Simulation summary

| formula | space group | case | lab value | functional | remark | result |
|---|---|---|---|---|---|---|
| Sc3N2S | Immm | - | - | optB88-vdW | - | DOS near E<sub>F</sub> (about ±0.2 eV) 0.242 states/eV per atom |
| Fe<sub>2</sub>CoPtNi<sub>2</sub> | P4mm | (110) biaxial strain, ε = -0.8% | - | HSE06 | doubtful: it relaxed to a cell whose proportions differ from the given one's by over 8% | DOS near E<sub>F</sub> (about ±0.2 eV) 0.318 states/eV per atom; spin polarization near E<sub>F</sub> -31.73 %; largest single-site spin moment (m<sub>max</sub>) 3.456 μB; mean in-plane normal stress in the tension-positive convention 2.077 GPa |
| Hf4RhCd | P4/mmm | on the lattice of Hf4RhIn | - | PBEsol | - | DOS near E<sub>F</sub> (about ±0.2 eV) 0.683 states/eV per atom; direction-averaged Drude plasma frequency 3.650 eV; in-plane Drude plasma frequency 4.152 eV; free-carrier plasma energy in the c direction 2.340 eV; ⟨ρλ⟩ (orientational average) 15.49 10⁻¹⁶ Ω m²; ρλ perpendicular to the c-axis 12.08 10⁻¹⁶ Ω m² |
| TaAu<sub>6</sub>Al | P4/mmm | - | - | TM | - | DOS near E<sub>F</sub> (about ±0.2 eV) 0.329 states/eV per atom |
| SrGaB<sub>2</sub>O<sub>6</sub> | R-3 | (0001) biaxial strain, ε = -0.5% | - | PBEsol | - | DOS near E<sub>F</sub> (about ±0.2 eV) 0.688 states/eV per atom; energy relative to the unstrained structure 0.280 meV per atom; mean in-plane normal stress in the tension-positive convention -0.974 GPa |
| TaAu<sub>2</sub> | P6<sub>3</sub>/mmc | - | - | optPBE-vdW | - | DOS near E<sub>F</sub> (about ±0.2 eV) 0.695 states/eV per atom |
| ZrCr<sub>2</sub>Mn | F-43m | lattice parameters set to TiCr<sub>2</sub>Mn values | - | r2SCAN | doubtful | DOS near E<sub>F</sub> (about ±0.2 eV) 0.498 states/eV per atom; average electron speed at the Fermi level 4.495 10⁵ m/s; spin polarization near E<sub>F</sub> -39.09 %; largest single-site spin moment (m<sub>max</sub>) 1.974 μB |
| ScNb5 | Cmmm | - | - | r2SCAN | - | DOS near E<sub>F</sub> (about ±0.2 eV) 1.472 states/eV per atom; direction-averaged Drude plasma frequency 5.000 eV; ⟨ρλ⟩ (orientational average) 7.889 10⁻¹⁶ Ω m² |
| TiPt<sub>2</sub>S<sub>2</sub>Se<sub>4</sub> | P3m1 | (0001)-plane biaxial strain: -1.5%, cell clamped out of plane | - | HSE06+D3(BJ) | - | DOS near E<sub>F</sub> (about ±0.2 eV) 0.144 states/eV per atom; energy relative to the unstrained structure 6.383 meV per atom; mean in-plane normal stress in the tension-positive convention -3.665 GPa |
| TaTiGe<sub>2</sub>Si<sub>2</sub> | C2/m | - | - | r2SCAN | - | DOS near E<sub>F</sub> (about ±0.2 eV) 0.449 states/eV per atom; direction-averaged Drude plasma frequency 5.268 eV; ⟨ρλ⟩ (orientational average) 11.60 10⁻¹⁶ Ω m² |
| Cr2Zn | I4/mmm | on the lattice of Cr2Al | - | HSE06 | - | DOS near E<sub>F</sub> (about ±0.2 eV) 0.404 states/eV per atom; average electron speed at the Fermi level 3.611 10⁵ m/s |
| NbWSbP | Imm2 | lattice parameters set to NbWAsP values | - | r2SCAN+D3(BJ)-ATM | - | DOS near E<sub>F</sub> (about ±0.2 eV) 0.353 states/eV per atom; average electron speed at the Fermi level 5.426 10⁵ m/s |
| SrMg<sub>4</sub> | I4/m | - | - | HSE06 | - | DOS near E<sub>F</sub> (about ±0.2 eV) 0.421 states/eV per atom |
| HfTi<sub>3</sub>N<sub>4</sub> | Pmmm | - | - | r2SCAN | - | DOS near E<sub>F</sub> (about ±0.2 eV) 0.383 states/eV per atom; modulus of rigidity (Hill average) 185.7 GPa; polycrystalline Young's modulus (Hill) 457.1 GPa; ν (Hill average) 0.231; longitudinal wave velocity of the polycrystalline aggregate 8.267 km/s; transverse elastic wave velocity in the polycrystal 4.892 km/s |
| Y<sub>2</sub>InAl | Amm2 | lattice parameters set to Y<sub>2</sub>InSn values | - | r2SCAN+rVV10 | - | DOS near E<sub>F</sub> (about ±0.2 eV) 0.818 states/eV per atom |
| D03 Fe<sub>3</sub>Ge | - | (110) biaxial strain, ε = +1% | unstrained Fe3Ge (Pm-3m): ordered moment 2.2 μB (for Fe, by magnetisation measurements) | r2SCAN | - | DOS near E<sub>F</sub> (about ±0.2 eV) 0.798 states/eV per atom; average electron speed at the Fermi level 3.482 10⁵ m/s; spin polarization near E<sub>F</sub> -52.43 %; largest single-site spin moment (m<sub>max</sub>) 2.715 μB; energy relative to the unstrained structure 1.620 meV per atom; mean in-plane normal stress in the tension-positive convention 1.939 GPa |